DFT results

PBE+D3 run on InGaSSe (P3m1) finished: mean atomic volume = 25.8 Å³/atom
GGA-PBE run on Sc2Pt (Pnma) finished: mean atomic volume = 20.5 Å³/atom; vs experiment: volume = 20.24 Å³/atom (diffraction)